At the EAM (force field) level, Al$_{10}$CuPt$_{4}$ [I4/mmm] shows a volume per atom of 16.9 Å3/atom.
At the MACE-MPA-0 (machine-learned potential) level, Fe$_{5}$NiO$_{8}$ [R$\bar{3}$m] (remark: not the ground state) shows a volume per atom of 11.2 Å3/atom.
According to DFT (PBE), FeMn$_{6}$Pd [Pm$\bar{3}$] (remark: not the ground state) has a volume per atom of 11.5 Å3/atom.
According to DFT (PBE), Li2TaVO6 [R3] has a volume per atom of 10.3 Å3/atom.
At the MACE-MPA-0 (machine-learned potential) level, IrMn$_{6}$N$_{2}$Ni [P4/mmm] (pressurized to 5 GPa) shows a volume per atom of 10.5 Å3/atom.
Experimentally, unstrained Cu2FeSnS4 (P-42m) has a volume of 19.84 Å³/atom (diffraction). According to MACE-MPA-0 (machine-learned potential), CFTS [Fmm2] (uniaxially strained by +0.5% along [100]) has a volume per atom of 20.2 Å3/atom.
According to PET-OMAD-S (machine-learned potential), GaLaN$_{3}$Sc [I4mm] has a volume per atom of 13.3 Å3/atom.
According to DFT (PBE), CSTiZn [R3m] has a volume per atom of 16.8 Å3/atom.
According to DFT (r2SCAN), InN$_{8}$ScY$_{6}$ [C2/m] (uniaxially strained by +1.5% along [100]) has a volume per atom of 14.1 Å3/atom.
According to rev-vdW-DF2, Pb4SeS3 [P4/mmm] has a volume per atom of 27.2 Å3/atom.
According to DFT (PBE), MnFe7B4 [Amm2] (at 2.5 GPa) has a volume per atom of 8.9 Å3/atom.
According to DFT (LDA), Ga$_{3}$In$_{3}$S$_{2}$Se$_{4}$ [Cm] (uniaxially strained by -1% along [100]) has a volume per atom of 24.7 Å3/atom.